Computed values

Formula; Space group; Theory; Result; measured
Cd3BeSe4; I-42m; DFT (r2SCAN); calculated Eg^dir 1.58 eV; -
tetragonal S4SeZn5; I-4, no. 82; hybrid DFT (HSE06); calculated Eg^dir 3.21 eV; -
anti-CdCl2-type Cs2O; -; hybrid DFT (HSE06); "calculated Eg^dir 2.92 eV; calculated band gap with SOC 2.26 eV"; smallest direct gap = 2.2 eV (powder, 4.2 K, optical absorption), band gap = 2.0 eV (approximate)
cubic K3SbTe3; P213, no. 198; hybrid DFT (HSE06); "calculated Eg^dir 2.40 eV; calculated band gap with SOC 2.19 eV"; -
KLiBi2S4; R-3m; hybrid DFT (HSE06); calculated Eg^dir 2.14 eV; -
trigonal F3Y; P-3c1, no. 165; hybrid DFT (HSE06); calculated Eg^dir 10.02 eV; -
monoclinic AsInS; P21/m, no. 11; hybrid DFT (HSE06); calculated Eg^dir 1.47 eV; -
monoclinic As2O10Te2W; C2/c, no. 15; hybrid DFT (HSE06); calculated Eg^dir 3.65 eV; -
Ba2NiUO6; Fm-3m; r2SCAN+U; calculated Eg^dir 1.65 eV; -
rhombohedral B2Ba2MgO6; R-3m, no. 166; hybrid DFT (HSE06); calculated Eg^dir 6.61 eV; -
orthorhombic Cu2RbS4V; Ama2, no. 40; hybrid DFT (HSE06); "calculated Eg^dir 2.22 eV; calculated band gap with SOC 2.12 eV"; band gap = 1.45 eV (optical measurement)
triclinic B2MgMnO5; P-1, no. 2; hybrid DFT (HSE06); "calculated Eg^dir 5.08 eV; crystallographic density Dx 3.34 g/cm³; E_hull (compound itself excluded from the hull) 2 meV/atom"; -
RbCN3H4; Pnma; hybrid DFT (HSE06); "calculated Eg^dir 5.41 eV; calculated band gap with SOC 5.41 eV"; -
P4S6; P21/m; hybrid DFT (HSE06); calculated Eg^dir 3.01 eV; -
gamma-In2Se3; -; hybrid DFT (HSE06); "calculated Eg^dir 1.95 eV; calculated band gap with SOC 1.86 eV"; band gap = 1.81 eV (γ)
orthorhombic O7SbY3; Cmcm, no. 63; hybrid DFT (HSE06); "calculated Eg^dir 5.13 eV; calculated band gap with SOC 4.86 eV"; -
tetragonal CaKP; P4/nmm, no. 129; hybrid DFT (HSE06); calculated Eg^dir 2.63 eV; -
calcite-type GaBO3; R-3c; DFT-PBEsol; calculated Eg^dir 4.17 eV; -
tetragonal BeCdTe2; I-42d, no. 122; hybrid DFT (HSE06); "calculated Eg^dir 2.72 eV; calculated band gap with SOC 2.42 eV"; -
triclinic Mo12NbO48Sc7; P1, no. 1; HSEsol; "calculated Eg^dir 0.71 eV; crystallographic density Dx 3.16 g/cm³; E_hull (compound itself excluded from the hull) 26 meV/atom"; -
orthorhombic CdO2Sr; Pnma, no. 62; hybrid DFT (HSE06); "calculated Eg^dir 2.10 eV; calculated band gap with SOC 2.01 eV"; -
monoclinic O11Sr4V4; C2/c, no. 15; hybrid DFT (HSE06); "calculated Eg^dir 1.68 eV; crystallographic density Dx 5.19 g/cm³; E_hull (compound itself excluded from the hull) 36 meV/atom"; -
Ba2SiTe4; P21/m; hybrid DFT (HSE06); calculated Eg^dir 1.91 eV; -
CoAl3O6; R3; hybrid DFT (HSE06); "calculated Eg^dir 4.88 eV; crystallographic density Dx 4.63 g/cm³; E_hull (compound itself excluded from the hull) 31 meV/atom"; -
InTaO4; Cmmm; hybrid DFT (HSE06); calculated Eg^dir 4.14 eV; -
cubic Na3SbTe3; P213, no. 198; hybrid DFT (HSE06); "calculated Eg^dir 2.12 eV; calculated band gap with SOC 1.88 eV"; -
orthorhombic Ag2SSnTe2; Cmc21, no. 36; hybrid DFT (HSE06); calculated Eg^dir 0.64 eV; -
A-type Y2O3; P-3m1; hybrid DFT (HSE06); calculated Eg^dir 6.03 eV; Y2O3 (Ia-3): band gap = 5.5 eV
tetragonal HgIn2Se4; I-4, no. 82; hybrid DFT (HSE06); calculated Eg^dir 1.44 eV; band gap = 1.58 eV (experimental column of Table 2)
monoclinic In2Te5; C2/m, no. 12; hybrid DFT (HSE06); "calculated Eg^dir 1.59 eV; calculated band gap with SOC 1.08 eV"; -
tetragonal As4MgSn2Zn; I-4, no. 82; HSEsol; "calculated Eg^dir 0.95 eV; crystallographic density Dx 5.03 g/cm³; E_hull (compound itself excluded from the hull) 7 meV/atom"; -
monoclinic OPb2Sr6; P21/c, no. 14; hybrid DFT (HSE06); calculated Eg^dir 0.66 eV; -